Calculated properties

Ag1 O2 Sr1 (C2/m, no. 12), substitutional Au impurity at the Ag site (10-fold site), 1 in 6 by r2SCAN → theoretical widest band gap in the vicinity of the Fermi level 0.857 eV, theoretical HOMO-LUMO gap 0.857 eV
As1 Ga2 In2 P3 (Pm, no. 6), neutral As-on-P antisite defect (site 2 of 6), 32-atom cell by PBEsol → theoretical widest band gap in the vicinity of the Fermi level 0.412 eV, theoretical HOMO-LUMO gap 0.412 eV
ordered Sc0.2Al0.8N (I-4m2, no. 119), neutral Al vacancy (site 1 of 2), 50-atom cell by r²SCAN+D3(BJ)-ATM → theoretical widest band gap in the vicinity of the Fermi level 1.677 eV, theoretical HOMO-LUMO gap 0.517 eV; vs measured: Sc0.2Al0.8N (alloy, P63mc): band gap = 5.0 eV (film, absorption edge from spectroscopic ellipsometry)
Cd3 Pb3 S4 Se2 (Cm, no. 8) by LDA → theoretical widest band gap in the vicinity of the Fermi level 0.798 eV, theoretical HOMO-LUMO gap 0.798 eV
Cd5 Pb1 S3 Se3 (Cm, no. 8) by HSE06 → theoretical widest band gap in the vicinity of the Fermi level 1.643 eV, theoretical HOMO-LUMO gap 1.643 eV
Hg3 S4 Se2 Zn3 (Cm, no. 8), neutral Se vacancy (next to 4 Hg), 36-atom cell by PBEsol → theoretical widest band gap in the vicinity of the Fermi level 1.161 eV, theoretical HOMO-LUMO gap 1.161 eV
Tl2ReBr6 (C2/m), Se substituting for Br (site 1 of 2), 1 in 24 by DD-r²SCANH (remark: not the ground state; doubtful) → theoretical widest band gap in the vicinity of the Fermi level 1.602 eV
CuZn2WO6 (P1), neutral Zn vacancy (5-fold site), 30-atom cell by PBEsol → theoretical widest band gap in the vicinity of the Fermi level 1.361 eV, theoretical HOMO-LUMO gap 0.098 eV
cotunnite HfO2 (Pnma), Mo substituting for Hf, 1 in 8 by HSEsol → theoretical widest band gap in the vicinity of the Fermi level 2.666 eV, theoretical HOMO-LUMO gap 2.666 eV, total magnetization of the cell 2 Bohr magnetons, maximum spin magnetic moment on a single atom 1.211 Bohr magnetons; vs measured: undoped HfO2 (monoclinic, P21/c): band gap = 6.0 eV (approximate)
HgBr2 (P-3m1) by r2SCAN → theoretical widest band gap in the vicinity of the Fermi level 1.982 eV, theoretical HOMO-LUMO gap 1.982 eV; vs measured: HgBr2 (Cmc21): band gap = 3.5 eV (end member of Hg(BrxI1-x)2)
O2 Sn1 Zn1 (Pm, no. 6), neutral interstitial Zn, 32-atom cell by HSE06 → theoretical widest band gap in the vicinity of the Fermi level 1.119 eV, theoretical HOMO-LUMO gap 1.119 eV
tribarium silicate (I4/mcm, no. 140), substitutional B impurity at the Si site, 1 in 8 by HLE16 → theoretical widest band gap in the vicinity of the Fermi level 4.887 eV, theoretical HOMO-LUMO gap 0.000 eV
S10 Sn2 Ti2 Zr1, substitutional Bi impurity at the S site (next to 3 Ti) in a sheet, 1 in 30 by r2SCAN → theoretical widest band gap in the vicinity of the Fermi level 0.358 eV, theoretical HOMO-LUMO gap 0.000 eV
wurtz-stannite Ag2ZnSiS4, substitutional Ga impurity at the Si site, 1 in 4 by HSE06 → theoretical widest band gap in the vicinity of the Fermi level 2.404 eV, theoretical HOMO-LUMO gap 0.000 eV; vs measured: undoped Ag2ZnSiS4 (Pc): optical gap = 3.28 eV (at an unstated temperature, by diffuse reflectance spectroscopy)
As4 Ga7 P3 (Imm2, no. 44), neutral As vacancy (site 1 of 4), 28-atom cell by HSE06 → theoretical widest band gap in the vicinity of the Fermi level 0.439 eV, theoretical HOMO-LUMO gap 0.000 eV
rhombohedral perovskite potassium niobate, substitutional As impurity at the O site, 1 in 21 by ωB97X → theoretical widest band gap in the vicinity of the Fermi level 6.058 eV, theoretical HOMO-LUMO gap 6.058 eV, total magnetization of the cell 1 Bohr magnetons, maximum spin magnetic moment on a single atom 0.422 Bohr magnetons
palmierite-type Ba3Nb2O8 (R-3m), Ta substituting for Nb, 1 in 4 by HSE06 → theoretical widest band gap in the vicinity of the Fermi level 6.140 eV, theoretical HOMO-LUMO gap 6.140 eV
Ba1 S2 Tl2 (R-3m, no. 166), substitutional Zn impurity at the Tl site, 1 in 14 by HSE06 → theoretical widest band gap in the vicinity of the Fermi level 0.909 eV, theoretical HOMO-LUMO gap 0.694 eV, total magnetization of the cell 1 Bohr magnetons, maximum spin magnetic moment on a single atom 0.090 Bohr magnetons
Ca1 Mo1 O6 Sc2 (R3, no. 146), substitutional Cl impurity at the O site (4-fold site), 1 in 24 by HSE06 → theoretical widest band gap in the vicinity of the Fermi level 1.836 eV, theoretical HOMO-LUMO gap 1.836 eV, total magnetization of the cell 9 Bohr magnetons, maximum spin magnetic moment on a single atom 1.873 Bohr magnetons
As1 Ga5 P2 Sb2 (C2, no. 5), neutral interstitial H, 30-atom cell by HSE06 → theoretical widest band gap in the vicinity of the Fermi level 0.876 eV, theoretical HOMO-LUMO gap 0.000 eV
Al1 Ga5 In1 Sb7 (Cm, no. 8) by PBE0-1/3 → theoretical widest band gap in the vicinity of the Fermi level 1.759 eV, theoretical HOMO-LUMO gap 1.759 eV
Br6 Cs1 Sb1 Sr1 (P312, no. 149) by PBEsol → theoretical widest band gap in the vicinity of the Fermi level 3.103 eV, theoretical HOMO-LUMO gap 3.103 eV
Al2 Fe3 Si3 (P-1, no. 2) by r2SCAN → theoretical widest band gap in the vicinity of the Fermi level 0.409 eV, theoretical HOMO-LUMO gap 0.409 eV; vs measured: band gap = 0.18 eV (polycrystal, Arrhenius plot of resistivity)
Al1 As1 In4 Sb4 (Imm2, no. 44), substitutional Sn impurity at the Sb site (site 2 of 4), 1 in 12 by HSE06 → theoretical widest band gap in the vicinity of the Fermi level 0.312 eV, theoretical HOMO-LUMO gap 0.000 eV
silver tetracyanoborate (P-43m, no. 215), substitutional F impurity at the C site, 1 in 12 by PBEsol → theoretical widest band gap in the vicinity of the Fermi level 1.758 eV, theoretical HOMO-LUMO gap 0.650 eV
hexagonal delafossite ScCuO2, substitutional Re impurity at the Sc site, 12.5% Re by DD-r²SCANH (remark: doubtful) → theoretical widest band gap in the vicinity of the Fermi level 1.461 eV, theoretical HOMO-LUMO gap 1.461 eV; vs measured: undoped ScCuO2 (phase not stated): optical gap = 3.3 eV
Hf1 O8 Sn3 (P2, no. 3), neutral interstitial Cu, 24-atom cell by N12 → theoretical widest band gap in the vicinity of the Fermi level 0.807 eV, theoretical HOMO-LUMO gap 0.000 eV
Li2PbF6 (R3), neutral Li interstitial, 36-atom cell by RS-DDH (remark: doubtful) → theoretical widest band gap in the vicinity of the Fermi level 3.719 eV
Cs1 K1 Sn1 Zn1 (Amm2, no. 38), substitutional Ba impurity at the K site, 1 in 8 by PBEsol → theoretical widest band gap in the vicinity of the Fermi level 0.241 eV, theoretical HOMO-LUMO gap 0.000 eV
Cd2 Hg1 Se4 Zn1 (P-4m2, no. 115), neutral Zn vacancy, 32-atom cell by r2SCAN → theoretical widest band gap in the vicinity of the Fermi level 0.741 eV, theoretical HOMO-LUMO gap 0.000 eV
S4 Si1 Sr2 (Ama2, no. 40), neutral interstitial Li, 28-atom cell by DSH → theoretical widest band gap in the vicinity of the Fermi level 3.529 eV, theoretical HOMO-LUMO gap 1.325 eV, total magnetization of the cell 1 Bohr magnetons, maximum spin magnetic moment on a single atom 0.064 Bohr magnetons; vs measured: S4 Si1 Sr2 (P21/m): optical gap = 4.35 eV (roughly, the onset of absorption, at an unstated temperature, by diffuse reflectance, on a powder)
tantalum pentoxide (Cmmm, no. 65), substitutional Bi impurity at the Ta site, 12.5% Bi by r2SCAN → theoretical widest band gap in the vicinity of the Fermi level 1.621 eV, theoretical HOMO-LUMO gap 1.621 eV; vs measured: undoped Ta2O5 (phase not stated): band gap = 3.9 eV